[PBEsol] InB₃N₄ (Amm2), -0.75% (010) biaxial strain: cell volume per atom = 9.6 A^3/atom
[PBEsol] Sb₂GaP₂As (Immm), pressure: 10 GPa: cell volume per atom = 18.6 A^3/atom
[PET-OMAD-S (machine-learned potential)] MgCd₂S₂Se (I4mm): cell volume per atom = 20.0 A^3/atom
[r2SCAN] SrMn₃O₄ (P4/mmm): cell volume per atom = 13.7 A^3/atom
[PBEsol] Ti4InN2S (P-6m2): cell volume per atom = 12.9 A^3/atom
[PET-OMat-S (machine-learned potential)] RuCu₁₁ (C2/m): cell volume per atom = 12.1 A^3/atom
[OFR2] niobium gallium carbide MAX phase: cell volume per atom = 14.3 A^3/atom
[r2SCAN] MoIrRu₃Ni₃ (P4̄m2): cell volume per atom = 12.8 A^3/atom
[PBEsol] HgMg2Zn2SeTe4 (Cm): cell volume per atom = 30.1 A^3/atom
[PBEsol] Hf₄Ga₂S (C2/m): cell volume per atom = 18.4 A^3/atom
[HSE06] Pd2BiTe (P-6m2): cell volume per atom = 21.9 A^3/atom
[r2SCAN] tetragonal AGS, +1.6% (110) biaxial strain: cell volume per atom = 21.9 A^3/atom; vs measured: unstrained AgGaS2 (I-42d): volume = 21.15 Å³/atom (diffraction)
[PET-OMat-S (machine-learned potential)] DyCoGa₅ (P4/mmm): cell volume per atom = 17.4 A^3/atom
[HISS] RbNaRhF₆ (P312): cell volume per atom = 18.4 A^3/atom
[PBEsol] W₂IrRh₃Al₂ (Cmcm): cell volume per atom = 13.8 A^3/atom
[PBEsol] delafossite LaCuO2 (R-3m), -3% biaxial strain in the (11-20) plane: cell volume per atom = 17.1 A^3/atom; vs measured: unstrained LaCuO2 (R-3m): volume = 18.10 Å³/atom (diffraction)
[PBEsol] TiCo (Pnma): cell volume per atom = 12.8 A^3/atom
[LDA] RhPtNiGa (F4̄3m), +2.25% (110) biaxial strain: cell volume per atom = 13.1 A^3/atom
[rev-vdW-DF2] NbMoTe₄ (P3̄m1), -1% (0001) biaxial strain: cell volume per atom = 25.6 A^3/atom
[r2SCAN] cobalt metal (R3̄m): cell volume per atom = 10.7 A^3/atom; vs measured: Co (Fm-3m): volume = 11.13 Å³/atom (291 K, diffraction)
[r2SCAN] HfTiAsSb (P3m1), P3m1 order with 25% unlike pairs: cell volume per atom = 20.7 A^3/atom
[PBEsol] Ag6In2SnSb (P-6m2): cell volume per atom = 21.2 A^3/atom
[r2SCAN+SOC] Ti₅Mg₃ (Cmmm): cell volume per atom = 18.5 A^3/atom
[PET-OMAD-S (machine-learned potential)] Ag6ZnGa (P-6m2): cell volume per atom = 16.1 A^3/atom